DFT results

At the EAM (force field) level, W4Ti [I4/m, no. 87] (remark: without LO-TO splitting) shows a highest zone-center phonon frequency of 290 cm⁻¹.
According to PBEsol, Cu3Cr [Fm-3m, no. 225] (remark: not the ground state) has a lowest optical phonon at the zone centre (negative if imaginary) of 168.8 cm⁻¹.
According to PET-MAD-S 1.6 (machine-learned potential), alpha-quartz GeO2 [P3_121, no. 152] has a volume of 13.7 Å³ per atom. In the lab, it shows a volume of 13.54 Å³/atom (298 K, diffraction).
According to PBEsol, Pt3CaP [P4mm, no. 99] has a bulk modulus of 162 GPa.
At the HSE06 level, AlIn2Y2N5 [R-3m, no. 166] (sheared by +4.5% between the [0001] and [11-20] axes) shows a theoretical smallest direct gap of 2.600 eV.
At the HSEsol level, MgHfPd [P4/nmm] shows a theoretical band gap of 0.00 eV.
According to SG4, ScAlSi2O7 [C2] has a hole mass (harmonic mean over directions) of 2.460 m_e.
At the PBEsol level, Ga2Rh3Nb [P4/mmm, no. 123] shows a volume of 14.0 Å³ per atom.
According to SevenNet-0 (machine-learned potential), HgZn2Ge3As6 [C2, no. 5] has a bulk modulus of 55 GPa.
At the LDA level, AlSbO4 [P3_121, no. 152] shows a theoretical smallest direct gap of 2.700 eV.
At the r²SCAN+D3(BJ)-ATM level, Sn2Ba4SeS7 [P1, no. 1] (remark: doubtful: it includes the strain energy of another functional's geometry) shows a formation energy of -1.74 eV per atom.
According to LDA, NiCoIr10 [I4/mmm, no. 139] has a density of states within about 0.4 eV of the Fermi level of 1.135 states/eV per atom, a spin polarisation near the Fermi level of -8.82 % and a largest spin moment on one atom of 1.160 μB.